First-principles data

SbB₅N₆ in R32 was studied in GFN1-xTB (tight binding) (remark: without LO-TO splitting), where its top zone-centre optical mode equals 1523 1/cm.
Within DFT (PBEsol), a two-dimensional structure of As₂Se₃ (arsenic(III) selenide) (uniaxial Δa/a_0 = +1.6% at fixed transverse dimensions, with a the shortest lattice vector) (remark: without LO-TO splitting) is found to have a top zone-centre optical mode of 289 1/cm.
Within MACE-MPA-0 (machine-learned potential), the strontium hafnium lead oxide Sr₂HfPbO₆ in C2/m (remark: without LO-TO splitting) is found to have a top zone-centre optical mode of 708 1/cm.
ZrGeO4 in Cmmm was studied in PET-MAD-S 1.6 (machine-learned potential) (remark: without LO-TO splitting), where its top zone-centre optical mode equals 814 1/cm. When ZrGeO4 (I41/a) is measured, the highest zone-centre phonon is 802 cm⁻¹ (powder, Raman spectroscopy).
Within PET-OMat-S (machine-learned potential), Sr₂SbVO₆ in P4/mmm (remark: without LO-TO splitting) is found to have a top zone-centre optical mode of 681 1/cm.
the magnesium cadmium mercury selenide MgCdHgSe₃ in P3m1 was studied in PET-OMAD-S (machine-learned potential) (remark: without LO-TO splitting), where its top zone-centre optical mode equals 276 1/cm.
Na₂HCl in R-3m (under biaxial strain of -0.8% in the (0001) plane) was studied in DFT (PBEsol) (remark: without LO-TO splitting), where its top zone-centre optical mode equals 664 1/cm.
Within PET-OMat-S (machine-learned potential), AlBi2FeO6 in R3 (remark: without LO-TO splitting) is found to have a top zone-centre optical mode of 666 1/cm.
Within DFT (PBEsol), γ-Ge3N4 in Fd-3m (-0.75% biaxial strain in the (001) plane) (remark: without LO-TO splitting) is found to have a top zone-centre optical mode of 837 1/cm. When unstrained Ge3N4 (Fd-3m) is measured, the highest zone-centre phonon is 856 cm⁻¹ (powder, Raman spectroscopy).
Within DFT (PBE), GeSn₇ in P-43m (remark: without LO-TO splitting) is found to have a top zone-centre optical mode of 191 1/cm.
Within SevenNet-l3i5 (machine-learned potential), Na4CaTe2Cl2 in I4/mmm (remark: without LO-TO splitting) is found to have a top zone-centre optical mode of 281 1/cm.
Within MACE-MPA-0 (machine-learned potential), the Ni-Nb-Mo compound NiNbMo₂ in Fm-3m (remark: without LO-TO splitting) is found to have a top zone-centre optical mode of 184 1/cm.
Within DFT (LDA), rutile NiF2 in P42/mnm (remark: without LO-TO splitting) is found to have a top zone-centre optical mode of 515 1/cm.
BiSnSbS₄ in R3m was studied in DFT (LDA) (remark: doubtful: it relaxed to a cell whose proportions differ from the given one's by over 8%; without LO-TO splitting), where its top zone-centre optical mode equals 322 1/cm.
the ruthenium palladium platinum germanide RuPdPt₂Ge₄ in Pm was studied in SevenNet-0 (machine-learned potential) (remark: without LO-TO splitting), where its top zone-centre optical mode equals 205 1/cm.
Within DFT (PBEsol), the potassium lanthanum zirconium oxide KLaZr₂O₆ in Amm2 (remark: without LO-TO splitting) is found to have a top zone-centre optical mode of 746 1/cm.